DFT results

Calculations on orthorhombic MgW (Cmmm, orthorhombic) (+0.75% (001) biaxial strain) with SCAN yield a theoretical band gap of 0.00 eV.

Calculations on orthorhombic MgZn2O3 (Cmc21, orthorhombic) (+0.8% uniaxial deformation along [010]) with HSE06@PBE yield a theoretical band gap of 3.06 eV. When MgZn2O3 (alloy, P63mc) is measured, the band gap is 3.99 eV (film, optical transmission).

Calculations on tetragonal ordered Cs0.6Rb0.4Br0.4I0.6 (I4/mmm, tetragonal) with RPBE yield a theoretical band gap of 4.12 eV.

With DFT-LDA, we obtain for zinc-blende CdTe (F-43m) (at 4 GPa) a theoretical band gap of 0.99 eV. In experiments on CdTe (F-43m) at ambient pressure, the band gap is 1.5 eV (bulk).

Calculations on SrIn2Al2 (Imm2) with PBE+SOC yield a theoretical band gap of 0.00 eV.

With GGA-PBEsol, we obtain for tetragonal LaYLu2O6 (P4/mmm, tetragonal) a theoretical band gap of 1.08 eV.

Calculations on monoclinic TiO2 (P21/c, monoclinic) (at the lattice parameters of HfO2) with HSE yield a theoretical band gap of 4.11 eV. Experimentally, unstrained TiO2 (anatase, I41/amd) has a band gap of 3.2 eV (bulk).

Calculations on hexagonal SnO2 (P63/mmc, hexagonal) with HSE yield a theoretical band gap of 3.16 eV. In the lab, SnO2 (P42/mnm) shows a band gap of 3.59 eV.

With PBE0, we obtain for Sc2Se3 (Pnma) (+2% biaxial strain in the (100) plane) a theoretical band gap of 1.78 eV. When unstrained Sc2Se3 (Fddd) is measured, the band gap is 2.13 eV.

With DFT-LDA, we obtain for tetragonal LiLaBi2O7 (I-4m2, tetragonal) (at the lattice parameters of LiLaNb2O7) a theoretical band gap of 0.00 eV.

With GGA-PBE, we obtain for trigonal W2CrO9 (P-3m1, trigonal) (at the lattice parameters of W2MoO9) a theoretical band gap of 0.00 eV.

Calculations on NiTaO4 (Cmmm) with GGA-PBEsol yield a theoretical band gap of 0.00 eV.